Calculated properties

Compound, Space group, Case, Theory, Remark, Result, measured
indium monosulfide, -, "2D form, -0.75% uniaxial strain in its plane, at right angles to a shortest lattice vector", PBE+SOC, -, ionization energy 6.26 eV, -
ordered Ga0.25Al0.75N, Pm, +2% biaxial strain in the (010) plane, DFT-PBEsol, -, lowest zone-center optical phonon frequency (negative if imaginary) 168.5 cm⁻¹; average ε∞ 4.950; directionally averaged long-wavelength refractive index 2.225, -
SiGe7, Cm, -, DFT-r2SCAN, -, a-axis lattice constant 14.82 Å; b-axis lattice constant 3.971 Å; lattice parameter c 6.879 Å; D_calc 4.969 g/cm³; average nearest-neighbour interatomic distance 2.427 Å; angle β between the conventional lattice vectors a and c 117.6 degrees, -
chalcopyrite-type LiPN2, -, -1.5% biaxial strain in the (001) plane, optB88-vdW, -, theoretical minimum vertical band gap 4.722 eV, -
B3 Co4, C2/c, -, MACE-MPA-0 (machine-learned potential), -, average volume per atom 8.3 Å3/atom, -
osmium, P6_3/mmc, -, DFT-PBEsol, -, basal-plane resistivity scaling figure of merit (ρ0λ) 6.359 10⁻¹⁶ Ω m²; product of resistivity and electron mean free path along the c direction 4.300 10⁻¹⁶ Ω m², -
Au3 Ni3 Sn2, Pm, -, DFT-PBE, "doubtful: the average over energy may be far from the value at the Fermi level itself, and can even change the other way", density of states within about 0.2 eV of the Fermi energy 0.510 states/eV per atom, -
Ge7 Si1 Sn4, P3m1, -, PET-OMAD-S (machine-learned potential), -, lowest zone-center optical phonon frequency (negative if imaginary) 19.92 cm⁻¹, -
As1 Ga1 P2, -, "2D form, -0.75% uniaxial strain along a shortest lattice vector", DFT-PBEsol, doubtful, ionization energy 5.34 eV, -
iron(II) selenate, Cmcm, -, PBE+U, -, net magnetic moment μ 0.00 μB per atom, -
O1 S1 Sn2, -, "2D form, +1% biaxial strain in its plane", PBE+D3(BJ), doubtful, ionization energy 5.06 eV, -
NaO, P-62m, -, AM05, -, average volume per atom 12.7 Å3/atom, volume = 12.48 Å³/atom (diffraction)
Ge1 Hf1 N4 Pb2, Cm, +2% uniaxial strain along [100], DFT-PBE, -, hole effective mass (harmonic mean over directions) 0.867 m0; strain energy per atom 2.541 meV/atom; uniaxial tensile stress (negative in compression) 2.533 GPa, -
La2Y2N3F3, Pm, -, SevenNet-0 (machine-learned potential), without LO-TO splitting, highest-frequency Γ mode without LO–TO splitting 580 cm⁻¹, -
Al3 As7 Ga4, Cm, Cm order with 48% unlike pairs, HSE06@PBE, -, theoretical band gap 1.81 eV, -
actinium triiodide, P6_3/m, -, rev-vdW-DF2, -, theoretical minimum vertical band gap 2.846 eV, -
Mo3 Re1 S8, Pmm2, +1% uniaxial strain along [001], rev-vdW-DF2, -, density of states within about 0.4 eV of the Fermi energy 0.236 states/eV per atom, -
Hf2 K1 O6 Sc1, I-42m, -, DFT-PBE, doubtful: it includes the strain energy of another functional's geometry, formation energy per atom -3.05 eV/atom, -
ordered Hf0.25Zr0.25Ti0.5O2, I-4m2, -, DFT-PBEsol, -, D_calc 5.638 g/cm³; average nearest-neighbour interatomic distance 1.846 Å; a-axis lattice constant 6.771 Å; lattice parameter c 6.340 Å; average Ti-site bond length (4 nearest neighbors) 1.795 Å, -
Rb2Cu2Cl3Br3, Cm, on the lattice of Cs2Cu2Cl3Br3, DFT-PBEsol, -, average nearest-neighbour interatomic distance 2.593 Å; average distance from the Rb site to its first coordination shell 3.850 Å, -
alpha′-Ag3In, Pm-3m, -, BLYP, -, average volume per atom 20.5 Å3/atom, volume = 17.79 Å³/atom (diffraction)
6H-SiC, P63mc, started as P63mc (form 2), DFT-PBEsol, -, ΔE relative to P63mc (form 1) 0.20 meV/atom, -
ordered WS1.25Te0.75, Cm, -2.4% biaxial strain in the (100) plane, PBE+D3(BJ), -, conduction-band effective mass 0.45 m0, -
Cd5HgSe3Te3, Cm, +0.5% uniaxial strain along [100], Stillinger-Weber (force field), -, strain energy per atom 0.142 meV/atom; uniaxial tensile stress (negative in compression) 0.303 GPa, -
Ag1 Cu1 Ni4 Sn2, R3m, -, PET-OMat-S (machine-learned potential), -, average volume per atom 14.2 Å3/atom, -
ordered Sn0.25Ge0.625Si0.125, P3m1, +3.38% shear strain between [11-20] and [1-100], DFT-HSE06, "doubtful: the step to a band edge, which was taken from another method's bands, may not hold here", theoretical band gap 0.25 eV, -
Sb3 Sc1 Se2 Te4, R3m, -, PET-OMat-S+D3(BJ) (machine-learned potential), -, formation energy per atom -0.43 eV/atom, -
tetragonal BFO, -, -, mBJ, doubtful, hole effective mass (harmonic mean over directions) 3.759 m0, -
ordered Mg0.25Cd0.25Zn0.5O, Pm, +4.5% shear strain between [100] and [010], SevenNet-l3i5 (machine-learned potential), -, strain energy per atom 2.642 meV/atom; shear stress τ 1.399 GPa, -
ordered PbHf0.5Zr0.5O3, P4/mmm, on the lattice of Pb2TiZrO6, DFT-PBE, -, average nearest-neighbour interatomic distance 2.205 Å; average Hf-site bond length (6 nearest neighbors) 2.040 Å, -
ZrTaW2Si8, C222, -3% uniaxial strain along [100], PBE+SOC, -, density of states within about 0.4 eV of the Fermi energy 0.378 states/eV per atom, -
ordered Si0.5Sn0.5, Pmm2, -, DFT-PBEsol, -, a-axis lattice constant 4.183 Å; b-axis lattice constant 4.256 Å; lattice parameter c 18.02 Å; D_calc 4.560 g/cm³; average nearest-neighbour interatomic distance 2.549 Å; shortest Sn–X distance (X any atom) 2.584 Å, -